At the r2SCAN level, rhombohedral IrCa$_3$O$_6$ (space group R$\bar{3}$c) shows a volume of 13 Å³/atom.
According to r2SCAN+rVV10, monoclinic Ge$_3$O$_4$F$_4$ (space group Pm) has a volume of 12 Å³/atom.
According to r2SCAN, cubic Co$_2$FeTi (space group Fm$\bar{3}$m) has a volume of 12 Å³/atom.
According to HSEsol, orthorhombic PdKRbAs$_2$ (space group Cmcm) has a volume of 28 Å³/atom.
At the HSEsol level, β-HfNBr shows a volume of 19 Å³/atom. Experiment gives HfNBr (Pmmn) a volume of 21.12 Å³/atom (diffraction).
At the HSE06 level, rhombohedral Cr$_3$AlMg$_2$O$_8$ (space group R$\bar{3}$m) shows a volume of 10 Å³/atom.
According to r2SCAN, tetragonal Cd$_2$PtEuGe (space group I4mm) has a volume of 22 Å³/atom.
According to PBE, orthorhombic Al$_3$Zr$_2$Sc$_8$Si$_7$ (space group Amm2) has a volume of 19 Å³/atom.
According to r2SCAN+U, tetragonal Fe$_2$Rb$_7$F$_{11}$ (space group I4/mmm) has a volume of 19 Å³/atom.
According to r2SCAN, orthorhombic GaHfSi (space group Cmcm) has a volume of 17 Å³/atom.
According to r2SCAN+U+rVV10, monoclinic MnLiO$_2$ (space group P2$_1$/c) has a volume of 9 Å³/atom. In the lab, MnLiO2 (Pmmn) shows a volume of 9.23 Å³/atom (diffraction).
According to HSE06, tetragonal HfTlCsO$_3$ (space group P4/nmm) has a volume of 21 Å³/atom.
At the PBE level, orthorhombic W$_2$TaBP$_2$ (space group Amm2) shows a volume of 14 Å³/atom.
At the r2SCAN level, CoVO4 (space group Cmcm) shows a volume of 11 Å³/atom.
At the PBE level, hexagonal CuRbSe (space group P6$_3$/mmc) shows a volume of 27 Å³/atom.
At the r2SCAN+U level, Fe3O2F5 (space group C2) shows a volume of 11 Å³/atom.